DFT results

| Formula | Space group | System | Functional | Remark | Result | measured |
|---|---|---|---|---|---|---|
| SnSiO4 | R3m, rhombohedral | - | DFT-r2SCAN | - | electron effective mass 0.59 m_e | - |
| RbPtO6I | P-31m, trigonal | - | SevenNet-0 (machine-learned potential) | - | E_f -0.58 eV atom⁻¹ | - |
| Zr7Mo | I4/mmm | - | EAM (force field) | - | cell volume per atom 21.9 Å^3/atom | - |
| LaY2Co2B2O3 | I4/mmm, tetragonal | +0.5% biaxial strain in the (001) plane | DFT-r2SCAN | - | electronic density of states near the Fermi level (within about 0.2 eV) 0.289 states/eV per atom; energy relative to the unstrained structure 0.627 meV atom⁻¹; avg. in-plane stress (+ = tension) 1.682 GPa | - |
| MgLaCu2 | Fm-3m | - | DFT-PBEsol | - | cell volume per atom 19.6 Å^3/atom | - |
| La2Ru3CoPb4 | P-4m2, tetragonal | - | DFT-r2SCAN | - | elastic stiffness coefficient c33 139.7 GPa; elastic stiffness coefficient c44 20.93 GPa; Poisson's ratio νH in the Hill approximation 0.375; longitudinal wave velocity of the polycrystalline aggregate 3.454 km s⁻¹; vt (polycrystal) 1.545 km s⁻¹; Debye temperature from elastic constants 181.7 K | - |
| K2Ti4O9 | C2/m | +2.4% uniaxial strain along [010], other dimensions held | DFT-r2SCAN | - | harmonic average of the effective mass of holes over crystal directions 4.663 m_e; energy relative to the unstrained structure 5.103 meV atom⁻¹; tension-positive uniaxial stress 4.975 GPa | - |
| LuSe2 | Pmmn | -1.5% uniaxial strain along [100] | DFT-PBEsol | - | lattice constant a 3.902 Å; cell length b 3.996 Å; cell length c 8.097 Å; mass density 8.759 g/cm3; average distance from each atom to its closest neighbor 2.849 Å; shortest bond length from Lu to its first coordination sphere 2.882 Å | - |
| InGaZnO4 | R3m, rhombohedral | +1% biaxial strain in the (10-10) plane | DFT-HSE06 | - | computed smallest direct gap 2.908 eV; energy relative to the unstrained structure 1.847 meV atom⁻¹; avg. in-plane stress (+ = tension) 2.576 GPa | unstrained InGaZnO4 (R-3m): band gap 3.27 eV (powder, optical gap) |
| Y4RuNi3 | I4/mmm, tetragonal | -1.5% biaxial strain in the (001) plane | DFT-r2SCAN | - | lattice constant a 4.699 Å; cell length c 27.41 Å; mass density 6.942 g/cm3; average distance from each atom to its closest neighbor 2.899 Å; shortest bond length from Ni to its first coordination sphere 2.888 Å; d_max from Ni to its first coordination shell 2.921 Å | - |
| Sr2Sn2SeS3 | I4/mmm, tetragonal | - | DFT-PBEsol | - | cell volume per atom 26.0 Å^3/atom | - |
| Cs3Cl2Br | P-6m2, hexagonal | +1.6% uniaxial strain along [0001], other dimensions held | DFT (LDA) | - | electron effective mass 0.51 m_e | - |
| Sb4Te4Se3S | P1, triclinic | -3% uniaxial strain along [010] | DFT-PBEsol | - | cell length b 7.362 Å; mass density 6.206 g/cm3; average distance from each atom to its closest neighbor 2.671 Å; ⟨ε⊥⟩ 0.401 % | - |
| W4C3 | R-3m, rhombohedral | on the lattice of V4C3 | DFT-r2SCAN | - | compression modulus 654 GPa | - |
| AlC4O2F2 | P-1 | - | DFT-r2SCAN | - | electronic density of states near the Fermi level (within about 0.4 eV) 0.143 states/eV per atom | - |
| MoPd5Si4 | P4/mmm, tetragonal | - | DFT-r2SCAN | - | E_f -0.15 eV atom⁻¹ | - |
| BaLaNaS3 | Cmcm, orthorhombic | - | MACE-MPA-0 (machine-learned potential) | - | cell volume per atom 27.8 Å^3/atom | - |
| PrAgO3 | R-3c, rhombohedral | - | DFT-HSE06 | - | computed band-gap energy 0.00 eV | - |
| Ir2Cu | P2/m | - | MACE-MPA-0 (machine-learned potential) | - | E_f 0.14 eV atom⁻¹ | - |
| C7H16F3NO3S | P-1 | at 1 GPa | r²SCAN+rVV10 | doubtful: the cell isn't fully relaxed | harmonic average of the effective mass of holes over crystal directions 9.056 m_e | - |
| Mg4Te2I3Br | Cm | - | PET-OMat-S+D3(BJ) (machine-learned potential) | - | compression modulus 24 GPa | - |
| In3Al3P4As2 | P3m1, trigonal | +3% biaxial strain in the (0001) plane, other dimensions held | DFT-r2SCAN | - | electron effective mass 0.10 m_e | - |
| C18H8N4O2 | C2/m | at 2 GPa | DSH | - | computed band-gap energy 3.33 eV | - |
| Co2TaAl | P4/mmm, tetragonal | on the lattice of Ti2TaAl | DFT-PBEsol | - | elastic stiffness coefficient c12 49.83 GPa; elastic stiffness coefficient c13 7.94 GPa; elastic stiffness coefficient c33 106.8 GPa; elastic stiffness coefficient c44 34.25 GPa; maximum site-projected spin moment 0.991 Bohr magnetons; Poisson's ratio νH in the Hill approximation 0.184 | unstrained Co2TaAl (Fm-3m): ordered moment 0.75 μB (for Co) |